Q: What does r2SCAN give for ScIn2Mn3O9 [P-3c1]?
A: The largest spin moment on one atom is 3.670 μB.

Task: estimate the PBE+U result for K4MnZn3F12 [R-3m].
Answer: largest spin moment on one atom 4.670 μB

Q: What does HSEsol give for AlFeLa₂O₆ [R3̄, #148] (+1.6% isotropic strain within the (0001) plane) (remark: doubtful: the cells may be in different spin or electronic states, so their differences needn't come from the stated change)?
A: The largest spin moment on one atom is 2.749 μB.

Q: What does r2SCAN give for Li6Mn2O7 [C2/m]?
A: The largest spin moment on one atom is 2.820 μB.

Q: What does r2SCAN give for Cd₂O₇PV [P2₁, #4]?
A: The largest spin moment on one atom is 0.000 μB.

Task: estimate the PBE+U result for F₆Fe₂Hg [P4₂/mnm, #136].
Answer: largest spin moment on one atom 3.780 μB

Experimentally, BaMnSb2 (I4/mmm) has an ordered moment of 3.95 μB (for Mn, at 4 K, by neutron diffraction, on a single crystal).
Task: estimate the PBE+U result for BaMnSb2 [I4/mmm] (at 3 GPa).
Answer: largest spin moment on one atom 4.330 μB

Task: estimate the PBE result for Mn₃S₂Se [I4̄m2, #119] (FM ordering).
Answer: largest spin moment on one atom 4.259 μB

Q: What does HSE06 give for O₆RuSr₂Ti [P4/mmm, #123] (P = 4 GPa) (remark: doubtful)?
A: The largest spin moment on one atom is 1.121 μB.

Measurements on MnPS1.5Se1.5 (alloy, layered rhombohedral, MnPSe3 type, R-3) find an ordered moment of 4.37 μB (for Mn, 15 K, neutron magnetic PDF).
Q: What does vdW-DF-cx give for ordered MnPS₁.₅Se₁.₅ [R3, #146]?
A: The largest spin moment on one atom is 4.214 μB.

As measured, MgFe2O4 (spinel, Fd-3m) has an ordered moment of 2.48 μB (for Fe, Fe3+ on octahedral B site, 14 mol% Mg on A sites, neutron diffraction).
Q: What does PBEsol give for MgFe2O4 [I41/amd] (+2.4% biaxial strain in the (100) plane, other dimensions held)?
A: The largest spin moment on one atom is 3.760 μB and the mean in-plane stress, positive in tension is 7.999 GPa.

In experiments on Nd2O3 (P-3m1), the ordered moment is 1.87 μB (for Nd, give or take 0.1, at 0.28 K, by neutron diffraction, on a polycrystal).
Q: What does PBEsol give for A-type neodymia (+0.5% isotropic strain within the (0001) plane)?
A: The largest spin moment on one atom is 2.827 μB, the energy relative to the unstrained cell is 0.485 meV/atom and the mean in-plane stress, positive in tension is 1.256 GPa.

In experiments on unstrained MnI2 (CdI2 type, P-3m1), the ordered moment is 4.6 μB (for Mn, helimagnetic phase).
Q: What does LDA give for manganese diiodide (MnI₂) [C2/m, #12] (+2.4% [010] uniaxial strain)?
A: The largest spin moment on one atom is 4.173 μB, the energy relative to the unstrained cell is 2.688 meV/atom and the uniaxial stress, positive in tension is 1.138 GPa.

Task: estimate the PW91 result for CsTiBr3 [P63/mmc] (+3% biaxial strain in the (0001) plane, other dimensions held) (remark: doubtful: the k-mesh, or the interpolation on it, may be too coarse).
Answer: largest spin moment on one atom 1.250 μB

Experimentally, unstrained AgCrS2 (R3m) has an ordered moment of 2.66 μB (for Cr, 1.5 K, neutron powder diffraction).
Q: What does PBEsol give for AgCrS2 [R3m] (+2% biaxial strain in the (0001) plane)?
A: The largest spin moment on one atom is 2.638 μB, the energy relative to the unstrained cell is 5.179 meV/atom and the mean in-plane stress, positive in tension is 2.338 GPa.

Q: What does HSE06 give for O₆RuSnSr₂ [P4/mbm, #127]?
A: The largest spin moment on one atom is 1.469 μB.